Simulation summary

Be2SiO4 (R-3) by DFT-r2SCAN => average volume per atom 9 Å³ per atom [observed: volume = 8.85 Å³/atom (diffraction)]
TcHg3Mg8Te12 (P1) by r2SCANh => ΔEf -0.7 eV per atom